{"compound": "tetragonal Zr2CaSrO6", "space_group": "P4/mmm, No. 123", "method": "LDA+U", "remark": "doubtful", "hole effective mass mh* harmonically averaged over directions [m0]": 1.218}
{"compound": "GeSi7", "space_group": "Pmm2", "system": "at 2 GPa", "method": "GGA-PBEsol", "lattice parameter a [Å]": 3.839, "cell length b [Å]": 7.677, "unit cell dimension c [Å]": 5.410, "mass per unit volume [g/cc]": 2.803, "avg. NN distance rNN [Å]": 2.341, "shortest Ge–X distance (X in the first shell) [Å]": 2.371}
{"compound": "WC-type NbN", "space_group": "P-6m2", "system": "+2.25% biaxial strain in the (0001) plane", "method": "SCAN", "average volume per atom [Å3/atom]": 11.2, "observed": "unstrained NbN (P-6m2): volume 10.44 Å³/atom (diffraction)"}
{"compound": "orthorhombic BST50 (BaSrTi2O6)", "space_group": "Pmm2, No. 25", "method": "GGA-PBEsol", "average volume per atom [Å3/atom]": 12.3}